1. In2Al5P3As4 in R3m, -4.5% [0001] uniaxial strain: r²SCAN+D4 computed minimum direct band gap 1.765 eV
2. hexagonal TiB2: AM05 volume per atom 8.4 Å^3/atom [experimental value: volume 8.55 Å³/atom (diffraction)]
3. HfTe2 in P63mc, under 3 GPa pressure: r²SCAN+D3(BJ) volume per atom 28.6 Å^3/atom
4. Cd5Se3Te2 in Imm2, constrained to the Hg5Se3Te2 lattice: r2SCAN wavenumber of the lowest-lying optical phonon at the Brillouin zone centre (negative if imaginary) 31.28 1/cm
5. MoAs in P4/nmm: LDA bulk resistivity × MFP, basal plane 8.656 10⁻¹⁶ Ω m², (ρλ)_c 11.29 10⁻¹⁶ Ω m²
6. Ti5TaAl2C4 in P3m1: SevenNet-l3i5 (machine-learned potential) second-order elastic constant C44 75.90 GPa, ν_H 0.276, longitudinal wave speed c_L in a polycrystal 7.158 km s⁻¹, aggregate shear-wave velocity V_S 3.979 km s⁻¹, elastic Debye temperature θ_D 562.6 K
7. Pd3TeS3Se2 in Cm, constrained to the Pt3TeS3Se2 lattice: PBEsol+DMFT largest long-lived d-shell local moment in the paramagnetic state 0.039 Bohr magnetons, maximum equal-time d-shell moment 0.982 Bohr magnetons, quasiparticle mass renormalisation 1.033
8. In4AlP4Sb in Imm2, +1.5% uniaxial strain along [010], other dimensions held: PET-OMAD-S (machine-learned potential) wavenumber of the lowest-lying optical phonon at the Brillouin zone centre (negative if imaginary) 41.21 1/cm
9. TiAgZn2 in Fm-3m, constrained to the ZrAgZn2 lattice: PBEsol+SOC (remark: without LO-TO splitting) ω_max(Γ) 204 1/cm
10. LaTe2 in C2/m: HSE06 computed minimum direct band gap 1.467 eV
11. CoPd3 in Pm-3m: r2SCAN maximum local spin moment 2.284 Bohr magnetons [experimental value: CoPd3 (alloy, Fm-3m): ordered moment 2 μB (for Co, neutron diffuse scattering)]
12. TaWMo2 in Cmmm: optPBE-vdW DOS near E_F (about ±0.2 eV) 0.448 states/eV per atom, mean Fermi speed 7.124 10⁵ m/s